{"compound": "BaNb4O11", "space_group": "P6322", "method": "r2SCAN", "volume [Å³ per atom]": 14}
{"compound": "LaCuSn", "space_group": "P6₃/mmc", "method": "r2SCAN+rVV10", "volume [Å³ per atom]": 25}
{"compound": "BeGa₂SiAs₄", "space_group": "I4̄", "method": "r2SCAN", "volume [Å³ per atom]": 21}
{"compound": "SrCdAsF", "space_group": "P4/nmm", "method": "r2SCAN+rVV10", "volume [Å³ per atom]": 21}
{"compound": "Zr₂Al₄C₅", "space_group": "R3̄m", "lab value": "Zr2Al4C5 (R3m): volume 11.86 Å³/atom (diffraction)", "method": "r2SCAN", "volume [Å³ per atom]": 12}
{"compound": "WTe₃O₁₂", "space_group": "P1̄", "method": "r2SCAN+rVV10", "volume [Å³ per atom]": 12}
{"compound": "Mg₂Pd₅P₂", "space_group": "P4/mmm", "method": "PBEsol", "volume [Å³ per atom]": 15}
{"compound": "Mn₃CoNi₂", "space_group": "P4/mmm", "method": "r2SCAN", "volume [Å³ per atom]": 12}
{"compound": "Ba2HfTiO6", "space_group": "Fm-3m", "method": "r2SCAN", "volume [Å³ per atom]": 14}
{"compound": "Sc₅W₂AlB₈C₂", "space_group": "P6̄m2", "method": "r2SCAN+rVV10", "volume [Å³ per atom]": 11}
{"compound": "ZrNb₄Al₂C₃", "space_group": "R3̄m", "method": "r2SCAN", "volume [Å³ per atom]": 14}
{"compound": "BeZn2P2", "space_group": "I41/amd", "method": "r2SCAN", "volume [Å³ per atom]": 16}